Computed values

crystal, space group, system, theory, remark, electron affinity [eV], experimental value
PbSe, -, "(001) film, about 9 Å thick, with Ge for the outermost Pb", WC, -, 4.70, -
(110) zincblende beryllium telluride surface, -, 9.9 Å thin film, HSE06@PBE, -, 3.42, -
cadmium dichloride, "R3̄m, rhombohedral", "nanosheet, layer count 3", rVV10, -, 4.74, -
tungsten(IV) sulfide, "P6₃/mmc, hexagonal", "nanosheet, layer count 2", HSE06, -, 3.75, "WS2 (R3m): electron affinity 3.62 eV (film, 1 layer, inverse photoemission with UPS)"
W₂MoTeS₂Se₃, -, nanosheet, PBE+rVV10L, doubtful, 3.77, -
corundum-type In2O3, R-3c, "(0001) surface, 4.9 Å film", PBE, -, 4.48, In2O3 (Ia-3): electron affinity 4.5 eV
Bi₄Sb₂Te₉, "C2/m, monoclinic", "nanosheet, layer count 2", PBE+D3, -, 4.31, -
(112̄0) ScZnAlO₄ surface, "R3m, rhombohedral", 8.0 Å thin film, r2SCAN, -, 2.44, -